DFT results

C<sub>6</sub>Cl<sub>2</sub>N<sub>2</sub>S<sub>4</sub> [#14], pressure: 2 GPa by r2SCAN+D3(BJ) => theoretical direct band gap 0.874 eV
ZrIr<sub>2</sub>Au [#123] by DFT (PBEsol) => wavenumber of the lowest-lying optical phonon at the Brillouin zone centre (negative if imaginary) 111.0 cm^-1
Ga<sub>6</sub>TeSe<sub>2</sub>S<sub>3</sub> [#156] by SCAN+rVV10 => median of the energy distribution of optical transitions 5.157 eV
M'-yttrium tantalate, under +1.2% shear between [100] and [010] by DFT (PBEsol) => theoretical bandgap energy 4.03 eV; vs expt.: YTaO4 (P2/c): optical gap 5.1 eV (at an unstated temperature, from absorption and luminescence, on a powder)
lanthanum oxybromide (LaOBr) [#129], lattice parameters set to YOBr values by HSE06+BSE => n at 589 nm including e–h interaction 2.125; vs expt.: LaOBr (tetragonal, P4/nmm): refractive index 2 (Tb- or Tm-doped phosphor)
rock-salt ScSb [Fm-3m] by AM05+SOC => electronic density of states near the Fermi level (within about 0.2 eV) 0.189 states/eV per atom
Al3B3N3SbP2 [P31m], +1.5% biaxial strain in the (0001) plane by SCAN => strong-absorption edge at α = 10 × 10⁴ cm⁻¹ 2.782 eV, reflectance (589 nm) 26.27 %, refractive index n (λ = 589 nm) 3.101, extinction coefficient k at 589 nm 0.070, refractive index n (λ = 193 nm) 2.649, extinction coefficient k at 193 nm 1.541
SrTaNO2 [Ima2] by SCAN+rVV10 => theoretical bandgap energy 1.21 eV; vs expt.: SrTaNO2 (I4/mcm): optical gap 2.1 eV (powder, diffuse reflectance onset)
Sc<sub>5</sub>GaN<sub>6</sub> [#12], +3% equibiaxial strain in (001) by MS1 => m<sub>h</sub>* (harmonic average over directions) 0.426 m0
YCu [#63] by AM05 (remark: doubtful: it includes the strain energy of another functional's geometry) => formation energy -0.21 eV atom⁻¹; vs expt.: YCu (Pm-3m): formation enthalpy -39 kJ/mol, or -0.2 eV/atom
CsGaSe<sub>2</sub> [#15] by DFT (PBEsol) => shear sound speed (polycrystalline) 1.246 km/s, θ<sub>D</sub> from elastic constants 128.5 K
LuN<sub>2</sub> [#225] by hybrid DFT (HSE06) => theoretical bandgap energy 0.00 eV